DFT results

| Formula | Symmetry | Case | Theory | Remark | Highest zone-center phonon frequency [cm⁻¹] | observed |
|---|---|---|---|---|---|---|
| Ag3Cu | I4/mmm | - | PET-OMat-S (machine-learned potential) | without LO-TO splitting | 172 | - |
| AlGa$_2$B$_3$N$_2$P$_4$ | Cm, No. 8 | +0.75% biaxial strain in the (001) plane | HSE06 | without LO-TO splitting | 934 | - |
| ordered Hf$_{0.5}$Ti$_{0.5}$SeTe | Pm, No. 6 | +0.5% biaxial strain in the (100) plane | r2SCAN+D3(BJ) | without LO-TO splitting | 268 | - |
| TaNi | P4/nmm | -0.75% biaxial strain in the (001) plane | EAM (force field) | without LO-TO splitting | 236 | - |
| TiSnHf$_2$O$_8$ | Cmm2, No. 35 | - | r2SCAN+D3(BJ)-ATM | without LO-TO splitting | 801 | - |
| AlZn$_3$Ni$_4$ | I4/mmm, No. 139 | at 2.5 GPa | SevenNet-0 (machine-learned potential) | without LO-TO splitting | 305 | - |
| alpha-lead(II) oxide | P4/nmm, No. 129 | +1.5% biaxial strain in the (110) plane | r2SCAN+rVV10 | without LO-TO splitting | 422 | - |
| Rb$_2$CsP | Fm$\bar{3}$m, No. 225 | on the lattice of CsRb2As | HSE06 | without LO-TO splitting | 90 | - |
| α-tin monosulfide | Pnma, No. 62 | +3% biaxial strain in the (001) plane, other dimensions held | PBEsol | without LO-TO splitting | 277 | - |
| Al4Te3SeAt4 | P1 | at 0.5 GPa | r2SCAN+D3(BJ) | without LO-TO splitting | 394 | - |
| FeKF$_6$ | R$\bar{3}$m, No. 166 | - | B3LYP | without LO-TO splitting | 666 | - |
| lithium phosphate | I$\bar{4}$2m, No. 121 | - | PET-OMat-S (machine-learned potential) | without LO-TO splitting | 964 | Li3PO4 (Pnma): highest zone-centre phonon = 1153 cm⁻¹ (powder, infrared absorption) |
| PbNiZr$_2$ | P2$_1$/m, No. 11 | on the lattice of Zr2NiGe | r2SCAN | without LO-TO splitting | 261 | - |
| MoCr$_2$Nb$_2$Ta | Cmmm, No. 65 | +2.4% biaxial strain in the (010) plane | HSE12 | without LO-TO splitting | 262 | - |
| CdZnSnSe4 | I-4 | +2% biaxial strain in the (001) plane, other dimensions held | PBEsol | without LO-TO splitting | 230 | - |
| Cd$_2$MgS$_2$Te | P3m1, No. 156 | at 1.5 GPa | PBEsol | without LO-TO splitting | 305 | - |
| Lu$_3$SeS$_2$ | P$\bar{3}$m1, No. 164 | - | PET-OMAD-S (machine-learned potential) | without LO-TO splitting | 283 | - |
| BiNa$_2$Cs | Pmmn, No. 59 | at 6 GPa | PET-OMAD-S (machine-learned potential) | doubtful: the result may have an error that comes from the set-up or the analysis; without LO-TO splitting | 170 | - |
| half-Heusler BiMgCu | F$\bar{4}$3m, No. 216 | - | PET-OMat-S (machine-learned potential) | without LO-TO splitting | 184 | - |
| Mg2ScAl | P4/mmm | - | PET-OMAD-S (machine-learned potential) | without LO-TO splitting | 272 | - |
| ordered Rb$_{0.5}$Na$_{0.5}$MgP | P4mm, No. 99 | - | BEEF-vdW | without LO-TO splitting | 345 | - |
| TiF | R-3m | -1% biaxial strain in the (0001) plane | rVV10 | without LO-TO splitting | 517 | - |
| Sn$_3$Ba$_2$O$_8$ | C2/m, No. 12 | - | r2SCAN | without LO-TO splitting | 619 | - |
| Mg4ZnSe5 | R3m | +1.5% uniaxial strain along [1-100] | PBEsol | without LO-TO splitting | 326 | - |